First-principles data

[PET-OMAD-S (machine-learned potential)] AuAg3Mg6Ba (space group P-6m2, #187): average volume per atom = 22 Å^3/atom
[Stillinger-Weber (force field)] Hg2CdS3 (space group Cc, #9): average volume per atom = 25 Å^3/atom
[r2SCAN meta-GGA] Al4Co3 (space group C2/m, #12): average volume per atom = 13 Å^3/atom
[r2SCAN meta-GGA] palmierite-type Nb2Ba3O8 (space group R-3m, #166): average volume per atom = 17 Å^3/atom; vs experimental value: volume = 17.29 Å³/atom (diffraction)
[HSE06+D3] InSbSe (space group Cm, #8): average volume per atom = 34 Å^3/atom
[PET-MAD-S 1.6 (machine-learned potential)] Ra2Si (space group Fm-3m, #225): average volume per atom = 45 Å^3/atom
[DFT (PBEsol)] Rh4Zr4Sb3As (space group P-43m, #215): average volume per atom = 20 Å^3/atom
[r2SCAN+D3(BJ)-ATM] MgO2 (magnesium peroxide) (space group Pa-3, #205): average volume per atom = 9 Å^3/atom
[PET-OMAD-S (machine-learned potential)] Pt3RhRu4 (space group P4mm, #99): average volume per atom = 14 Å^3/atom
[EAM (force field)] Ti4Pd3Ni (space group Cm, #8) (remark: doubtful): average volume per atom = 16 Å^3/atom
[PET-OMat-S+D3(BJ) (machine-learned potential)] Hg2MgSTeSe (space group P1, #1): average volume per atom = 29 Å^3/atom
[r2SCAN meta-GGA] Cu6PtNiCo2 (space group Pm, #6): average volume per atom = 12 Å^3/atom